First-principles data

monoclinic Cs2CrNp2Se6 (space group C2/m); r²SCAN+rVV10; average volume per atom 33 Å³ per atom
monoclinic CeWO4Br (space group Pc); r²SCAN+U; average volume per atom 17 Å³ per atom [experiment: volume = 16.59 Å³/atom (296 K, diffraction)]
orthorhombic Sr2Cu2GaAlO7 (space group Ima2); r²SCAN+U; average volume per atom 12 Å³ per atom
chalcopyrite BeGeAs2; DFT-r2SCAN; average volume per atom 20 Å³ per atom
orthorhombic ZrTi2S (space group Pnma); DFT-r2SCAN; average volume per atom 16 Å³ per atom
monoclinic K3Tb2ErS6 (space group C2/m); r²SCAN+rVV10; average volume per atom 25 Å³ per atom
orthorhombic CrNi2Ir (space group Pmm2); DFT-r2SCAN; average volume per atom 12 Å³ per atom
triclinic PtH2Br4 (space group P-1); r²SCAN+rVV10; average volume per atom 23 Å³ per atom
triclinic C17H15ClCuN2O2 (space group P-1); r²SCAN+rVV10; average volume per atom 10 Å³ per atom
monoclinic Cu2MnCl6 (space group P2_1/c); r²SCAN+U; average volume per atom 21 Å³ per atom
monoclinic K2PtS15 (space group Cc); r²SCAN+rVV10; average volume per atom 25 Å³ per atom [experiment: volume = 27.53 Å³/atom (diffraction)]
rhombohedral Cs2Co3FeF12 (space group R-3m); r²SCAN+U; average volume per atom 16 Å³ per atom
orthorhombic Ta3Mo (space group Immm); DFT-r2SCAN; average volume per atom 17 Å³ per atom
tetragonal RuPd4 (space group I4/m); DFT-r2SCAN; average volume per atom 15 Å³ per atom
MgTi2W (space group P4/mmm); DFT-r2SCAN; average volume per atom 18 Å³ per atom
orthorhombic K2MnO4 (space group Pnma); r²SCAN+U; average volume per atom 16 Å³ per atom [experiment: volume = 16.65 Å³/atom (diffraction)]
orthorhombic Ca2Au2Ga (space group Immm); DFT-r2SCAN; average volume per atom 23 Å³ per atom
orthorhombic EuMgSi (space group Pnma); DFT-r2SCAN; average volume per atom 24 Å³ per atom
tetragonal Ti2MnIr2PdAl2 (space group P-4m2); DFT-r2SCAN; average volume per atom 14 Å³ per atom
rhombohedral Zr4InC2 (space group R-3m); DFT-r2SCAN; average volume per atom 18 Å³ per atom
monoclinic Ba5InSe6 (space group C2/m); r²SCAN+rVV10; average volume per atom 34 Å³ per atom
TaMn5Al4 (space group P4/mmm); DFT-r2SCAN; average volume per atom 14 Å³ per atom
monoclinic HgPdBr6 (space group C2/m); r²SCAN+rVV10; average volume per atom 28 Å³ per atom
Ru6ZnSi5 (space group Immm); DFT-r2SCAN; average volume per atom 12 Å³ per atom